DFT results

At the DFT (r2SCAN) level, Ba3CaN2O [P4/mmm] (remark: doubtful: it includes the strain energy of another functional's geometry) shows a formation energy of -1.09 eV/atom.

According to DFT (r2SCAN), LiHgC12 [P6/mmm] has a formation energy of -0.09 eV/atom.

At the DFT (r2SCAN) level, KAgF3 [I4/mcm] (remark: doubtful: it includes the strain energy of another functional's geometry) shows a formation energy of -2.06 eV/atom.

According to DFT-PBEsol, AlInGa2O6 [R3] (remark: doubtful: it includes the strain energy of another functional's geometry) has a formation energy of -2.11 eV/atom.

At the DFT-PBE level, Co4B3 [C2/c] shows a formation energy of -0.27 eV/atom.

Experiment gives ZrO2 (α, monoclinic, P21/c) a formation enthalpy of -3.8022 eV/atom (single crystal, 298.15 K). At the r2SCAN+rVV10 level, tetragonal ZrO2 (remark: doubtful: it includes the strain energy of another functional's geometry) shows a formation energy of -3.84 eV/atom.

At the SevenNet-l3i5 (machine-learned potential) level, ZrVC2 [P4/mmm] shows a formation energy of -0.38 eV/atom.

According to PET-MAD-S 1.6 (machine-learned potential), CdPb3STe3 [Pmm2] has a formation energy of -0.39 eV/atom.

At the DFT-PBE level, RbMg4ScAs4 [P2/m] (remark: doubtful: it includes the strain energy of another functional's geometry) shows a formation energy of -0.69 eV/atom.

When ScS (Fm-3m) is measured, the formation enthalpy is -413 kJ/mol (powder, 298 K, mass-loss Knudsen effusion). According to DFT-PBEsol, rock-salt ScS [Fm-3m] has a formation energy of -2.02 eV/atom.

At the PET-OMat-S (machine-learned potential) level, PtPd3CuAl3 [P4mm] shows a formation energy of -0.75 eV/atom.

As measured, InN (wurtzite, P63mc) has a formation enthalpy of -4.6 kcal/mol (298 K). According to rVV10, B1 InN has a formation energy of 0.24 eV/atom.

According to DFT (r2SCAN), B3N2As [Imm2] has a formation energy of -0.31 eV/atom.

According to DFT (r2SCAN), Co2PdMn [P21/m] (remark: doubtful: it includes the strain energy of another functional's geometry) has a formation energy of 0.18 eV/atom.

At the DFT-PBE level, Cd4SSeTe2 [P3m1] shows a formation energy of -0.51 eV/atom.

At the PET-MAD-S 1.6 (machine-learned potential) level, Ga4Te2SeS [P3m1] (remark: doubtful: it includes the strain energy of another functional's geometry) shows a formation energy of -0.54 eV/atom.